Calculated properties

| crystal | symmetry | system | method | remark | result | experiment |
|---|---|---|---|---|---|---|
| Al5BN3P3 | Cm | at 3 GPa | GGA-PBEsol | - | lattice constant a 12.39 Å; lattice constant b 3.330 Å; lattice constant c 8.186 Å; density 2.879 g/cm³; mean distance to the nearest neighbour 1.935 Å; shortest distance from Al to its first shell of neighbours 1.832 Å | - |
| Na3Fe3NiO8 | R-3m | under biaxial strain of +0.8% in the (0001) plane | GGA-PBEsol | doubtful | lattice constant a 5.740 Å; lattice constant c 15.82 Å; density 4.670 g/cm³; mean distance to the nearest neighbour 1.999 Å; shortest distance from Fe to its first shell of neighbours 1.911 Å; longest distance from Fe to its first shell of neighbours 1.941 Å | - |
| Ni3AgCuIn | P3m1 | - | GGA-PBEsol | - | lattice constant a 4.182 Å; lattice constant c 5.160 Å; density 9.825 g/cm³; mean distance to the nearest neighbour 2.516 Å | - |
| ordered W0.5Mo0.5B | I-4m2 | - | GGA-PBEsol | - | lattice constant a 3.113 Å; lattice constant c 16.89 Å; density 12.23 g/cm³; mean distance to the nearest neighbour 2.091 Å | - |
| LiSbCl2I2 | P3m1 | at 3 GPa | PBE+D3(BJ) | - | lattice constant a 3.658 Å; lattice constant c 12.66 Å; density 5.132 g/cm³; mean distance to the nearest neighbour 2.740 Å; mean distance from the Li site to its 6 nearest neighbours 2.672 Å | - |
| Cs2HgF4 | I4/mmm | under an applied pressure of 2 GPa | GGA-PBEsol | - | lattice constant a 4.558 Å; lattice constant c 14.15 Å; density 6.127 g/cm³; mean distance to the nearest neighbour 2.414 Å | Cs2HgF4 (I4/mmm) at ambient pressure: a = 4.625 Å (single crystal, single-crystal diffraction) |
| Co2Sb2O7 | Fd-3m | - | PBE+U | - | lattice constant a 10.16 Å | - |
| RuCo6 | Cmcm | - | GGA-PBEsol | - | lattice constant a 7.003 Å; lattice constant b 5.679 Å; lattice constant c 8.040 Å; density 9.445 g/cm³; mean distance to the nearest neighbour 2.320 Å | - |
| MgCoC | P6222 | - | GGA-PBE | - | lattice constant a 4.897 Å; lattice constant c 8.946 Å | - |
| MgCdW2O6 | Pmn21 | -3.6% biaxial strain in the (010) plane | GGA-PBEsol | - | lattice constant a 6.945 Å; lattice constant b 5.661 Å; lattice constant c 5.332 Å; density 9.512 g/cm³; mean distance to the nearest neighbour 1.993 Å; shortest distance from Mg to its first shell of neighbours 1.908 Å | - |
| HfZr2C2N | P3m1 | - | GGA-PBEsol | - | lattice constant a 3.264 Å; lattice constant c 7.996 Å; density 8.979 g/cm³; mean distance to the nearest neighbour 2.284 Å | - |
| Mg2CdSn5Se8 | Pm | - | rev-vdW-DF2 | - | lattice constant a 9.981 Å; lattice constant b 4.136 Å; lattice constant c 11.29 Å; density 5.196 g/cm³; mean distance to the nearest neighbour 2.697 Å; β of the conventional cell 108.1 ° | - |
| cubic strontium hafnate | - | - | GGA-PBE | - | lattice constant a 4.139 Å; density 7.358 g/cm³; mean distance to the nearest neighbour 2.241 Å; shortest distance from O to its first shell of neighbours 2.069 Å; longest distance from O to its first shell of neighbours 2.069 Å | a = 4.08 Å (E2_1 (perovskite type), listed as cubic, diffraction); SrHfO3 (perovskite): density = 7.74 g/cm³ (from unit-cell volume) |
| η-AuSn4 | Ccce | +0.5% biaxial strain in the (001) plane | r²SCAN | - | lattice constant a 6.525 Å; lattice constant b 12.10 Å; lattice constant c 6.507 Å; density 8.687 g/cm³; mean distance to the nearest neighbour 2.896 Å; shortest distance from Sn to its first shell of neighbours 2.896 Å | AuSn4 (Ccce): a = 6.516 Å (298 K, Bond X-ray diffractometry, on the paper's own axes); unstrained AuSn4 (η, PtSn4 type, Aea2): density = 9.2 g/cm³ |
| Sr3MnSnO6 | R-3c | - | PBE+U | - | lattice constant a 9.963 Å; lattice constant c 11.48 Å | - |
| ordered Na1.5Li0.5CrO3 | C2/m | - | PBE+U | - | lattice constant a 5.249 Å; lattice constant b 8.870 Å; lattice constant c 5.642 Å; β of the conventional cell 108.4 ° | - |
| Dy2Co2Pb | P4/mbm | - | GGA-PBE | - | lattice constant a 7.378 Å; lattice constant c 3.772 Å | - |
| AlBNP | P3m1 | under biaxial strain of -1% in the (0001) plane | GGA-PBE | - | lattice constant a 3.141 Å; lattice constant c 5.347 Å; density 3.008 g/cm³; mean distance to the nearest neighbour 1.769 Å; shortest distance from P to its first shell of neighbours 1.967 Å; longest distance from P to its first shell of neighbours 1.967 Å | - |
| FePtNi2 | F-43m | - | GGA-PBEsol | doubtful: a missing or small moment may come from starting with too little spin, or none | lattice constant a 5.724 Å; density 13.04 g/cm³; mean distance to the nearest neighbour 2.479 Å | - |
| Ge3Si3N8 | Pm | - | GGA-PBE | - | lattice constant a 7.866 Å; lattice constant b 3.014 Å; lattice constant c 7.896 Å; density 4.230 g/cm³; mean distance to the nearest neighbour 1.771 Å; β of the conventional cell 119.7 ° | - |
| ordered Sn0.5Ge0.5Se0.5Te0.5 | Pmn21 | under biaxial strain of +1.5% in the (010) plane | rev-vdW-DF2 | - | lattice constant a 4.265 Å; lattice constant b 11.74 Å; lattice constant c 4.538 Å; density 5.814 g/cm³; mean distance to the nearest neighbour 2.764 Å; shortest distance from Sn to its first shell of neighbours 2.760 Å | - |
| VSnSe4 | P-3m1 | +0.75% uniaxial deformation along [11-20] | PBE+D3(BJ) | - | lattice constant a 3.648 Å; lattice constant c 11.62 Å; density 5.991 g/cm³; mean distance to the nearest neighbour 2.610 Å; shortest distance from Sn to its first shell of neighbours 2.680 Å; longest distance from Sn to its first shell of neighbours 2.685 Å | - |
| GaAl2N3 | P-3m1 | +2.4% biaxial strain in the (0001) plane | GGA-PBE | - | lattice constant a 2.999 Å; lattice constant c 14.29 Å; density 4.945 g/cm³; mean distance to the nearest neighbour 2.094 Å; shortest distance from N to its first shell of neighbours 2.076 Å; longest distance from N to its first shell of neighbours 2.139 Å | - |
| ordered CuIn0.5Ga0.5O2 | P-3m1 | -2% uniaxial deformation along [0001] | GGA-PBEsol | - | lattice constant a 3.165 Å; lattice constant c 11.31 Å; density 6.358 g/cm³; mean distance to the nearest neighbour 1.882 Å; shortest distance from In to its first shell of neighbours 2.139 Å; longest distance from In to its first shell of neighbours 2.139 Å | - |
| ordered Ga0.8Al0.2P | Cm | under biaxial strain of +2% in the (001) plane | GGA-PBE | - | lattice constant a 13.17 Å; lattice constant b 3.972 Å; lattice constant c 9.529 Å; density 3.575 g/cm³; mean distance to the nearest neighbour 2.394 Å; shortest distance from Ga to its first shell of neighbours 2.393 Å | - |
| HfCl4 (hafnium tetrachloride) | P2/c | - | PBE+D3(BJ) | - | lattice constant a 6.310 Å; lattice constant b 7.386 Å; lattice constant c 6.176 Å; density 3.900 g/cm³; mean distance to the nearest neighbour 2.376 Å; β of the conventional cell 108.6 ° | a = 6.327, b = 7.377, c = 6.2 Å (diffraction, on the paper's own axes), density = 3.9 g/cm³ |
| CsTlTiF6 | P3m1 | -2% uniaxial strain along [11-20] | GGA-PBEsol | - | lattice constant a 6.028 Å; lattice constant c 5.162 Å; density 5.180 g/cm³; mean distance to the nearest neighbour 2.109 Å; shortest distance from Tl to its first shell of neighbours 2.815 Å; longest distance from Tl to its first shell of neighbours 3.077 Å | - |
| AgCrS2 (silver chromium disulfide) | R3m | - | GGA-PBEsol | - | lattice constant a 3.476 Å; lattice constant c 20.00 Å; density 5.334 g/cm³; mean distance to the nearest neighbour 2.374 Å; shortest distance from Cr to its first shell of neighbours 2.354 Å; longest distance from Cr to its first shell of neighbours 2.406 Å | a = 3.499, c = 20.549 Å (trigonal layered R3m, ceramic, 300 K, powder XRD) |
| SmFe6S8 | R-3 | - | GGA-PBE | - | lattice constant a 8.659 Å; lattice constant c 10.88 Å | - |
| SbFe7O12 | Cm | - | PBE+U | - | lattice constant a 10.62 Å; lattice constant b 7.610 Å; lattice constant c 7.568 Å; β of the conventional cell 134.3 ° | - |
| HfPtS4 | P2/m | +1.6% biaxial strain in the (001) plane | PBE+D3(BJ) | - | lattice constant a 5.724 Å; lattice constant b 3.653 Å; lattice constant c 5.841 Å; density 6.831 g/cm³; mean distance to the nearest neighbour 2.450 Å; shortest distance from S to its first shell of neighbours 2.428 Å | - |
| WSTe | P-6m2 | - | PBE+D3(BJ) | - | lattice constant a 3.313 Å; lattice constant c 12.97 Å; density 9.252 g/cm³; mean distance to the nearest neighbour 2.572 Å | - |